Calculated properties

When the N_i^0 defect in MoN (P3m1, No. 156) (36-atom simulation cell, Mo-rich chemical potentials) is calculated with LDA (remark: doubtful: it includes the strain energy of another functional's geometry), the formation energy is 3.78 eV. When PdAu4Cu3Sn4 (C2/m, No. 12) is calculated with LDA, the density of states within about 0.4 eV of the Fermi level is 0.331 states/eV per atom. When CeCo2Si2 (I4/mmm) is calculated with r²SCAN (remark: doubtful), the density of states within about 0.2 eV of the Fermi level is 0.925 states/eV per atom. We ran r²SCAN on ThPd2Si2 (I4/mmm) and found that its lattice constant a is 4.219 Å, its lattice constant c is 10.02 Å, its density is 9.328 g/cm³, its mean distance to the nearest neighbour is 2.585 Å and its shortest distance between two atoms is 2.368 Å. We ran LDA on Cs3RbO2 (Pn-3m) (remark: doubtful: it includes the strain energy of another functional's geometry) and found that its energy of mixing from Rb2O and Cs2O in the Fm-3m structure is 7.488 meV/atom. When the V_Nb^0 defect in a sheet of NbSe2 (36-atom simulation cell, Nb-rich chemical potentials) is calculated with PET-OMAD-S (machine-learned potential), the formation energy is 4.97 eV. When ordered Al0.5Ga0.5N (Cm, No. 8) is calculated with PBE, the lattice constant a is 5.494 Å, the lattice constant b is 9.512 Å, the lattice constant c is 5.141 Å, the density is 4.625 g/cm³, the mean distance to the nearest neighbour is 1.917 Å and the β of the conventional cell is 90.00 °. When ZrAs2 (Pnma) is calculated with r2SCAN+rVV10, the density of states within about 0.4 eV of the Fermi level is 0.156 states/eV per atom. We ran LDA on a two-dimensional (2D) nanosheet of SnSi3H and found that its ionization energy is 4.65 eV. We ran PBEsol on Fe2NiAl3 (P-3m1, No. 164) and found that its density is 6.067 g/cm³, its mean distance to the nearest neighbour is 2.448 Å, its lattice constant a is 4.021 Å, its lattice constant c is 4.912 Å, its mean distance from Fe to its 8 nearest neighbours is 2.457 Å and its mean distance from Ni to its 8 nearest neighbours is 2.468 Å. When TaNbO5 (Pmc21) is calculated with PET-OMat-S (machine-learned potential), the volume is 12.8 Å³ per atom. As measured, SnSSe (alloy, P-3m1) has a band gap of 1.59 eV (nanostructure, diffuse reflectance). When Al substituting for Sn in SnSSe (P21/m) (12.5% Al) is calculated with PBE+D3(BJ), the theoretical widest gap near the Fermi level is 0.594 eV and the theoretical gap between filled and empty levels is 0.000 eV. When the Se_Cl defect in CsHClF (Ima2, No. 46) (site fraction 1/8) is calculated with r2SCAN+D4 (remark: doubtful: it includes the strain energy of another functional's geometry), the substitution energy is 3.22 eV. When ScNbC2 (R-3m, No. 166) is calculated with PBEsol, the formation energy is -0.70 eV per atom. When ordered Zr0.5Ti0.5Si (P2_1/m, No. 11) is calculated with r²SCAN, the density of states within about 0.2 eV of the Fermi level is 0.261 states/eV per atom. When the (100) surface of AuPS4 (I-4) (6.6 Å film) is calculated with vdW-DF-cx (remark: doubtful: it includes the strain energy of another functional's geometry), the surface energy is -0.08 J/m². When the O_i^0 defect in Pb2F2ClBr (P4mm, No. 99) (24 atoms per supercell) is calculated with PBEsol, the largest shift of a host atom is 0.745 Å. When a sheet of NbWSe4 (C2/m) (2 layers) is calculated with r²SCAN, the density of states within about 0.2 eV of the Fermi level is 0.472 states/eV per atom. When Au5CuSn6 (P-3m1, No. 164) is calculated with PET-OMAD-S (machine-learned potential), the elastic constant C44 is 28.98 GPa. When the V_Ge^0 defect (site 2 of 3) in SnGe3Si2N8 (Pm, No. 6) (28 atoms per supercell) is calculated with LAK, the net spin moment of the cell is 4 μB and the largest spin moment on one atom is 0.714 μB. When the (0 1 0) surface of InGaAl2Sb4 (Cm, No. 8) (11.0 Å thick layer) is calculated with LDA, the electron affinity is 4.26 eV. In the lab, bulk InSb (cubic, F-43m) shows a band gap of 0.18 eV (300 K). When the (11-20) surface of wurtzite InSb (7.0 Å thick layer) is calculated with PBEsol, the theoretical band gap is 0.73 eV. When Cd3InGaSnO8 (Cm, No. 8) is calculated with MACE-MPA-0 (machine-learned potential), the volume is 14.1 Å³ per atom. We ran PBEsol on Hf2ZrCN2 (I4/mmm, No. 139) and found that its density of states within about 0.2 eV of the Fermi level is 0.253 states/eV per atom. We ran PBE+D3(BJ) on the V_Se^0 defect in ordered AlSe0.5S0.5 (P-6m2, No. 187) (32 atoms per supercell) and found that its mean outward shift of the defect site's first shell of neighbours is -0.274 Å and its largest shift of a host atom is 0.288 Å. When the (0 0 1) surface of bcc Mo (9.4 Å thick layer) is calculated with PW91, the density of states within about 0.2 eV of the Fermi level is 0.941 states/eV per atom. When V2WC3 (P-62c, No. 190) is calculated with PBEsol, the lattice constant a is 4.916 Å, the lattice constant c is 5.437 Å, the density is 9.390 g/cm³, the mean distance to the nearest neighbour is 2.123 Å and the shortest distance between two atoms is 2.116 Å. We ran PBEsol on the S_P defect in GaAlNP (P3m1, No. 156) (site fraction 1/9) and found that its lattice constant a is 3.453 Å, its lattice constant c is 5.830 Å, its mean distance from the doped site to its 4 nearest neighbours is 2.329 Å and its change in volume per atom is 0.127 %. We ran PBEsol on the (101) surface of Bi2O2S (I4/mmm) (10.9 Å film) and found that its theoretical smallest direct gap is 1.633 eV. When Li4ZrTiSi2O10 (P4mm, No. 99) is calculated with PBEsol, the density is 3.364 g/cm³, the mean distance to the nearest neighbour is 1.772 Å, the lattice constant a is 6.597 Å, the lattice constant c is 4.344 Å, the mean distance from Ti to its nearest neighbour is 1.709 Å and the mean distance from Zr to its nearest neighbour is 1.918 Å. When In4Ga4Sb3AsBi4 (R3m, No. 160) is calculated with PET-OMAD-S (machine-learned potential), the bulk modulus is 41 GPa. We ran PBE on Ta2VC3 (P-3m1, No. 164) and found that its bulk modulus is 310 GPa.